Computed values

Mg2MoInO6 (space group R3) (+2% biaxial strain in the (0001) plane) was studied in DFT-PBEsol, where its mean atomic volume equals 11.3 A^3/atom.

SnCl2F (space group I4/mmm, tetragonal) (at 2 GPa) was studied in DFT-HSE06, where its lattice parameter along the a axis equals 7.302 Å, its unit-cell parameter c equals 8.546 Å, its mass density equals 3.041 g/cm^3, its average nearest-neighbour interatomic distance equals 2.239 Å, its shortest Cl–X distance (X in the first shell) equals 2.405 Å and its longest Cl–X distance (X = first-shell neighbor) equals 2.405 Å.

Measurements on unstrained SnTe (Fm-3m) find a volume of 31.55 Å³/atom (diffraction). NaCl-type tin telluride (-2.4% uniaxial strain along [001]) was studied in AM05, where its mean atomic volume equals 31.0 A^3/atom.

Within DFT-HSE06, NbNiMo4 (space group Cmmm) is found to have a compression modulus of 239 GPa.

Within DFT-r2SCAN, Mn5Fe (space group Cmmm, orthorhombic) is found to have a unit-cell parameter c of 3.910 Å and an average nearest-neighbour interatomic distance of 2.709 Å.

Cu3AuAg2Zn8 (space group Pm, monoclinic) was studied in DFT (LDA) (remark: doubtful: the cell's symmetry or starting geometry may have kept it from a lower structure), where its density of electronic states g(E) within roughly 0.4 eV on either side of the Fermi level equals 0.249 states/eV per atom.

Sn3HfO8 (space group C222) was studied in DFT-r2SCAN, where its heat of formation equals -2.27 eV/atom.

In experiments on unstrained Ba2CdWO6 (Fm-3m), the highest zone-centre phonon is 845 cm⁻¹ (powder, Raman). Ba2CdWO6 (space group Fm-3m, cubic) (on the lattice of Ba2MnWO6) was studied in MACE-MPA-0 (machine-learned potential) (remark: without LO-TO splitting), where its highest phonon wavenumber at q = 0 (without LO–TO splitting) equals 851 cm^-1.

ZrCoSi (space group Pnma, orthorhombic) (+3% biaxial strain in the (100) plane, other dimensions held) was studied in DFT-r2SCAN, where its calculated E_gap equals 0.00 eV.

CdMnSSe (space group Pmm2) (spins alternating (010) planes) was studied in SCAN+rVV10, where its calculated E_gap equals 1.29 eV.

Within DFT-HSE06, ordered Ta1.5Nb1.5Pt (space group Pmm2, orthorhombic) is found to have a lowest optical phonon frequency at Γ (imaginary shown as negative) of 50.36 cm^-1.

Pd2In3 (space group P-3m1, trigonal) (-3% biaxial strain in the (10-10) plane, other dimensions held) was studied in vdW-DF2, where its density of electronic states g(E) within roughly 0.2 eV on either side of the Fermi level equals 0.288 states/eV per atom.

ordered RhIn0.25Al0.75 (space group P4/mmm, tetragonal) (-3% biaxial strain in the (001) plane) was studied in AM05, where its calculated E_gap equals 0.00 eV.

ordered Ga0.6Al0.4As (space group I-4m2, tetragonal) (+1.5% uniaxial strain along [100]) was studied in DFT-r2SCAN, where its unit-cell parameter c equals 28.11 Å, its mass density equals 4.608 g/cm^3, its average nearest-neighbour interatomic distance equals 2.457 Å, its shortest Al–X distance (X in the first shell) equals 2.454 Å, its longest Al–X distance (X = first-shell neighbor) equals 2.469 Å and its average transverse strain equals -0.347 %.

YNi2Pb (space group P6_3/mmc, hexagonal) was studied in PET-OMat-S (machine-learned potential), where its G_VRH equals 41.03 GPa, its Young's modulus E in the Hill approximation equals 108.2 GPa, its c11 equals 163.5 GPa, its c12 equals 84.80 GPa, its c13 equals 68.93 GPa and its c33 equals 130.5 GPa.

In the lab, C5H8N4O4 (Cc) shows a = 16.047, b = 5.028, c = 10.388 Å (single crystal, 100 K, single-crystal X-ray diffraction, on the paper's own axes). C5H8N4O4 (space group Cc, monoclinic) (at 4 GPa) was studied in r²SCAN+D3(BJ) (remark: doubtful: two programs disagree under rVV10), where its lattice parameter along the a axis equals 15.73 Å.